Computed values

With BLYP, we obtain for ordered Si₀.₅Ge₀.₅ (Pm, #6) a calculated smallest direct gap of 0.537 eV.
With GGA-PBEsol, we obtain for ordered Sn₀.₂₅Ge₀.₅₆₂₅Si₀.₁₈₇₅ (P3m1, #156) (+1.5% uniaxial deformation along [0001]) an energy relative to the unstrained cell of 2.119 meV/atom and a uniaxial stress, positive in tension of 1.878 GPa.
Calculations on Ba1 O6 Sn1 Zr2 (P4/mmm, #123) with GGA-PBEsol yield a calculated band gap of 3.08 eV.
With r2SCAN+D4, we obtain for Ga3AlO6 (R3) a hole mass (harmonic mean over directions) of 1.491 m_e.
With GGA-PBEsol, we obtain for Al6 Cu2 Ir1 (P2/m, #10) (under 4 GPa pressure) a density of states within about 0.2 eV of the Fermi level of 0.320 states/eV per atom.
In experiments on unstrained LiNbO3 (R3c), the volume is 10.62 Å³/atom (diffraction). With PET-OMat-S (machine-learned potential), we obtain for rhombohedral LiNbO₃ (R3c, #161) ((112̄0) plane strained biaxially by -1.5%) a volume of 10.8 Å³ per atom.
With GGA-PBEsol, we obtain for Al3 B2 N6 Sc1 (Cm, #8) (with the lattice vectors of YAl₃B₂N₆) a calculated band gap of 1.64 eV.
Calculations on Au1 Cu1 Se4 V2 (P6̄m2, #187) (under 15 GPa pressure) with GGA-PBE yield a change in volume of -14.72 %.
With MEAM (force field), we obtain for MgLi2 (Fd-3m) (+1% biaxial strain in the (001) plane) a lowest optical phonon at the zone centre (negative if imaginary) of -32.27 cm⁻¹.
With LDA, we obtain for ordered Sn₀.₅Si₀.₅O₂ (Cmmm, #65) ((001) plane strained biaxially by -0.5%) a volume of 9.5 Å³ per atom.
Calculations on Nb1 O6 Pb2 Ti1 (P4/mmm, #123) with r²SCAN yield a net magnetic moment of 0.07 μB per atom.
With GFN1-xTB (tight binding), we obtain for Nb4S5Se3 (P3m1) a density of states within about 0.4 eV of the Fermi level of 1.041 states/eV per atom.
Experiment gives Al1 As1 (zincblende, F-43m) at ambient pressure a band gap of 2.15 eV (300 K, indirect). With PBEsol0, we obtain for Al1 As1 (under 4 GPa pressure) a calculated band gap of 2.64 eV.
With GGA-PBEsol, we obtain for Ge1 Sc4 Te7 (P3̄m1, #164) a mean electron effective mass of 0.60 electron masses.
Calculations on C1 Ge2 O2 (I4̄m2, #119) ((001) plane strained biaxially by -0.5%) with r2SCAN+D3(BJ) yield a volume of 11.7 Å³ per atom.
With PET-OMat-S (machine-learned potential), we obtain for Cd1 Mg2 O4 Zn1 (P4/mmm, #123) (-2% uniaxial deformation along [110]) an energy relative to the unstrained cell of 2.932 meV/atom and a uniaxial stress, positive in tension of -4.277 GPa.
With GGA-PBE, we obtain for C1 Ge1 Si2 (R3m, #160) (+1.5% uniaxial deformation along [0001]) a mean transverse strain of -0.809 %.
In experiments on SiC (hexagonal, P63mc), the static permittivity is 10.32 (300 K). Calculations on SiC (P3m1) with GGA-PBEsol yield a static dielectric constant of 10.5.
Measurements on unstrained ScN (Fm-3m) find a volume of 11.46 Å³/atom (diffraction). With PET-OMat-S (machine-learned potential), we obtain for ScN (P63/mmc) (-1.5% biaxial strain in the (0001) plane) a volume of 13.3 Å³ per atom.
Calculations on Ge1 Si1 Sn1 (P3m1, #156) (-2.4% uniaxial deformation along [0001]) with r²SCAN yield a mean transverse strain of 0.485 %.
Calculations on Al2 H8 K1 Rb1 (Cmmm, #65) with SevenNet-0 (machine-learned potential) (remark: doubtful) yield a formation energy of -0.20 eV per atom.
Experimentally, Al1 N1 (P63mc) at ambient pressure has a shear modulus of 130 GPa (polycrystal, ultrasonic) and a C11 of 410 GPa. Experimentally, Al1 N1 (hexagonal, P63mc) at ambient pressure has a C12 of 140 GPa (single crystal, extracted by fitting measured SAW data, surface acoustic wave velocities) and a C33 of 395 GPa (single crystal, 298 K). Experimentally, Al1 N1 (wurtzite, P63mc) at ambient pressure has a Young's modulus of 300 GPa (ceramic) and a C13 of 99 GPa (298 K). With MEAM (force field), we obtain for Al1 N1 (under 10 GPa pressure) a shear modulus (Hill average) of 71.01 GPa, a Young's modulus (Hill average) of 196.7 GPa, an elastic constant C11 of 378.8 GPa, an elastic constant C12 of 253.2 GPa, an elastic constant C13 of 225.2 GPa and an elastic constant C33 of 403.8 GPa.
Calculations on Ca2 O9 Ta2 V2 (P3̄c1, #165) with PBE+U yield a volume of 12.7 Å³ per atom.
Calculations on GeSiO4 (P21/c) (+1% uniaxial strain along [010], other dimensions held) with PW91 (remark: doubtful: the differences between the cells may be largely numerical noise or rounding) yield a mean electron effective mass of 0.36 electron masses.